## β-ZnP2O6, uniaxial strain ε = +2% along [100]
CHGNet 0.3.0 (machine-learned potential) results
volume: 14.2 Å³ per atom
experiment: unstrained ZnP2O6 (Cc): volume 13.17 Å³/atom (293 K, diffraction)

## H2SeO4 (P212121), +1% uniaxial strain along [010]
r²SCAN+rVV10 results
CBM effective mass: 0.61 mₑ

## NaNdO2 (I41/amd, No. 141)
HSE06 results
magnetization M: 0.75 μ_B/atom

## InGa2P3 (C2221)
r²SCAN results
remark: doubtful: it includes the strain energy of another functional's geometry
formation energy per atom: -0.45 eV per atom

## TiNbAl2 (Pmmm, No. 47), P = 3 GPa
PBEsol results
volume: 15.7 Å³ per atom

## YScB2O6 (R-3, No. 148)
LDA results
CBM effective mass: 1.46 mₑ

## Ru2RhCo (Pmm2, No. 25), biaxial ε_∥ = +3%, (001) plane
PBEsol results
volume: 13.2 Å³ per atom

## Bi2Te3 (R-3m, No. 166)
HSE06@PBE results
theoretical band gap: 0.53 eV
experiment: band gap 0.15 eV (tellurobismuthite)

## InGaAlSb3 (Imm2, No. 44), strained +3% in shear between [010] and [100]
r²SCAN results
theoretical direct gap E_g,dir: 0.553 eV

## In2NP (P-3m1)
r²SCAN+rVV10 results
volume: 16.6 Å³ per atom

## CsCl-type LuHg (Pm-3m, No. 221)
MACE-MPA-0 (machine-learned potential) results
volume: 24.2 Å³ per atom
experiment: volume 23.46 Å³/atom (diffraction)

## 2H-WSe2
rVV10 results
remark: without LO-TO splitting
top zone-centre optical mode: 290 cm^-1
experiment: highest zone-centre phonon 310 cm⁻¹ (resonant Raman scattering)

## B2NSb (P-6m2, No. 187)
LDA results
remark: doubtful: it relaxed to a cell whose proportions differ from the given one's by over 8%
formation energy per atom: 1.56 eV per atom

## WSeTe (P-3m1, No. 164)
LDA results
theoretical band gap: 0.57 eV

## Mg3Se2Te (P3m1, No. 156), biaxial ε_∥ = -1.5%, (0001) plane
PBEsol results
ε_⊥ (normal to the (0001) plane): 1.489 %

## TaNbW2Mo2 (Amm2, No. 38), +1.6% (100) biaxial strain, out-of-plane dimension fixed
PBEsol results
average nearest-neighbor distance: 2.739 Å
shortest Mo–X distance (X in the first shell): 2.713 Å
distance from molybdenum to the furthest atom in its first coordination sphere: 3.262 Å

## Co3NiFe4 (Im-3m, No. 229), uniaxial strain ε = -4.5% along [001]
PBE results
magnetization M: 2.10 μ_B/atom

## CdZnTe2 (P3m1, No. 156)
PBE+D3 results
compression modulus: 43 GPa

## BaSrZrTiO6 (Pmm2, No. 25), uniaxial strain ε = -1.6% along [001]
PET-OMAD-S+D3(BJ) (machine-learned potential) results
volume: 12.9 Å³ per atom

## ScPt3 (Pm-3m, No. 221), using the YPt3 cell parameters
MACE-MPA-0 (machine-learned potential) results
frequency of the lowest Γ-point optical mode (negative values denote imaginary frequencies): 87.48 cm^-1

## Mo3ReS8 (Pmm2), -4.5% biaxial strain in the (010) plane
PBE+D3(BJ) results
distance from molybdenum to the furthest atom in its first coordination sphere: 2.405 Å
ε_⊥ (normal to the (010) plane): 1.969 %

## alpha-MnS (Fm-3m), at 12 GPa
LDA results
remark: not the ground state
density of states N(E) averaged over approximately E_F ± 0.2 eV: 0.817 states/eV per atom
avg. Fermi velocity v_F: 5.502 10⁵ m/s
spin polarization near E_F: -29.92 %
largest single-site spin moment (m_max): 3.265 Bohr magnetons
experiment: MnS (α, Fm-3m) at ambient pressure: ordered moment 5 μB (for Mn, 4.2 K)

## InGaPAs (Pmm2), -0.75% biaxial strain in the (001) plane
LDA results
volume: 23.3 Å³ per atom

## CoPt2NiSi2 (R3m, No. 160)
r²SCAN results
unit-cell edge length a: 3.808 Å
c-axis lattice parameter: 19.60 Å
mass density: 11.42 g/cm3
average nearest-neighbor distance: 2.287 Å
shortest Co–X distance (X in the first shell): 2.234 Å
distance from cobalt to the furthest atom in its first coordination sphere: 2.314 Å

## ZrS2 (Pca21, No. 29), uniaxial strain ε = -1.5% along [100]
RPBE results
CBM effective mass: 0.95 mₑ

## ThMn12-type GdTiFe11 (Imm2, No. 44)
PBE+U results
volume: 13.1 Å³ per atom

## BaTi2HfO6 (R32, No. 155)
PBE results
density of states N(E) averaged over approximately E_F ± 0.2 eV: 0.366 states/eV per atom
spin polarization near E_F: 59.08 %
largest single-site spin moment (m_max): 0.524 Bohr magnetons

## CoCu (Pm-3m, No. 221)
MACE-MPA-0 (machine-learned potential) results
remark: without LO-TO splitting
top zone-centre optical mode: 236 cm^-1

## α-NaAlO2 (R-3m, No. 166), +2.4% (0001) biaxial strain, out-of-plane dimension fixed
PBEsol results
CBM effective mass: 0.36 mₑ

## CuH4CoO4 (P-1, No. 2)
rVV10 results
volume: 8.3 Å³ per atom

## CaNaO2 (P4/mmm)
PBE results
theoretical band gap: 0.00 eV

## LiFeSO4 (Cmcm)
PBE+U results
volume: 11.3 Å³ per atom